Computed values

Within LDA, ThCr2Si2-type SrCo$_2$Si$_2$ (on the lattice of LaCo2Si2) is found to have a density of states within about 0.2 eV of the Fermi energy of 0.484 states/eV per atom. Within r²SCAN, AlB2-type HfB2 (P6/mmm) is found to have a phonon-limited basal-plane resistivity at 300 K of 4.712 uOhm cm, a c-axis ρ$_e$-ph at 300 K of 5.703 uOhm cm, an electron-phonon mass enhancement parameter λ of 0.135 and a mean free path of electrons at 300 K of 45.89 nm. Experimentally, it has a resistivity of 11 μΩ cm and a resistivity of 10 μΩ cm. Within GGA-PBEsol, Al3BP4 (P-43m) is found to have a V/N of 18.0 A^3/atom. Within r²SCAN, SnHfO$_4$ (Cmmm, No. 65) is found to have a V/N of 12.3 A^3/atom. 2H-LiNbS$_2$ was studied in LDA, where its average electron effective mass equals 0.50 m_0. Within GGA-PBE, hexagonal WC (P-6m2) (+2.25% biaxial strain in the (10-10) plane) is found to have a calculated VBM–CBM gap of 0.00 eV. In the lab, unstrained WC (P-6m2) shows a band gap of 0 eV (a metal, no gap). 2H-zinc sulfide was studied in Stillinger-Weber (force field), where its V/N equals 19.7 A^3/atom. As measured, ZnS (P63mc) has a volume of 19.81 Å³/atom (diffraction). InBN2 (P-4m2) was studied in GGA-PBEsol (remark: doubtful), where its average electronic part of the relative permittivity equals 8.492 and its direction-averaged n(0) equals 2.914.